Simulation summary

We ran r2SCAN on Ca1 N3 Zr2 [P-3m1] and found that its E_form is -1.84 eV atom⁻¹. When Cs2TlCuSiTe4 [P212121] is calculated with HSE06, the E_form is -0.63 eV atom⁻¹. When Cd4 Nd1 [Imma] is calculated with r2SCAN, the E_form is -0.28 eV atom⁻¹. We ran r²SCAN+rVV10 on monoclinic yttrium oxytungstate and found that its E_form is -3.38 eV atom⁻¹. In the lab, it shows a formation enthalpy of -2929 kJ/mol. We ran r2SCAN on Sr2SiO4 (strontium orthosilicate) [Pnma] and found that its E_form is -3.24 eV atom⁻¹. When Sr2SiO4 (Pnma) is measured, the formation enthalpy is -2305 kJ/mol, or -3.413 eV/atom (orthorhombic, 298 K). When Fe1 Ni9 [P4/m] is calculated with r2SCAN, the E_form is -0.04 eV atom⁻¹. When aleksite (PbBi2Te2S2) [R-3m] is calculated with HSE06+D3, the E_form is -0.40 eV atom⁻¹. When Si2C (disilicon carbide) [P4_32_12] is calculated with r²SCANh, the E_form is 0.27 eV atom⁻¹. We ran r2SCAN on Ag1 Mn1 Se2 [R3m] and found that its E_form is -0.51 eV atom⁻¹. We ran r²SCANh on cubic strontium titanate and found that its E_form is -3.48 eV atom⁻¹. In the lab, it shows a formation enthalpy of -1671 kJ/mol, or -3.463 eV/atom (298 K, Kubaschewski's thermochemical tables). We ran r2SCAN on La1 Pb2 Se5 Sn1 Tl1 [R3m] and found that its E_form is -1.00 eV atom⁻¹. When N4 Sr1 [Pnma] is calculated with r2SCAN, the E_form is -0.33 eV atom⁻¹. When Nb4 O24 Sr7 Zr4 [R3] is calculated with PBEsol, the E_form is -3.15 eV atom⁻¹. When Al4 Mg1 Pt2 [R-3m] is calculated with PBEsol, the E_form is -0.76 eV atom⁻¹. We ran r²SCAN+rVV10 on ordered Na0.25Li2.75P [P3m1] and found that its E_form is -0.75 eV atom⁻¹. We ran r2SCAN on Co1 Ni3 [P6_3/mmc] and found that its E_form is 0.02 eV atom⁻¹. We ran r2SCAN on A15 Nb3Ga and found that its E_form is -0.24 eV atom⁻¹. When K2 Ru1 Sn4 [I4/mcm] is calculated with r2SCAN, the E_form is -0.21 eV atom⁻¹. When B12 Mo1 Nb5 [Pmmm] is calculated with r2SCAN, the E_form is -0.67 eV atom⁻¹. We ran r2SCAN on Ga1 Li1 Pd2 [I4/mmm] and found that its E_form is -0.70 eV atom⁻¹. When Ba1 Sn1 [Cmcm] is calculated with r2SCAN, the E_form is -0.85 eV atom⁻¹. We ran r²SCAN+rVV10 on I1 O2 Sb1 Sr1 [Cmcm] and found that its E_form is -2.10 eV atom⁻¹. We ran r²SCAN+rVV10 on Au3 B1 S3 [P-1] and found that its E_form is -0.11 eV atom⁻¹. We ran revTPSS on Co4 In1 Sc1 [F-43m] and found that its E_form is -0.21 eV atom⁻¹. We ran r²SCANh on SrCaTa2Nb2O12 [P2/c] and found that its E_form is -3.20 eV atom⁻¹. We ran vdW-DF-cx on W3N2 [R-3m] and found that its E_form is -0.38 eV atom⁻¹. We ran r2SCAN on ZnGa2GeN4 [P-42m] and found that its E_form is -0.46 eV atom⁻¹. We ran r2SCAN on ordered Sn0.25Ge0.75O2 [Immm] and found that its E_form is -1.78 eV atom⁻¹. We ran r2SCAN on MgAgAs-type LuNiSb and found that its E_form is -0.96 eV atom⁻¹. We ran r2SCAN on Br1 Cl2 Mg1 Na1 [Pnma] and found that its E_form is -1.98 eV atom⁻¹. When C2 Co1 Nd1 [Amm2] is calculated with r2SCAN, the E_form is -0.29 eV atom⁻¹. When LiSc3Sb4 [Pm-3m] is calculated with r2SCAN, the E_form is -0.84 eV atom⁻¹.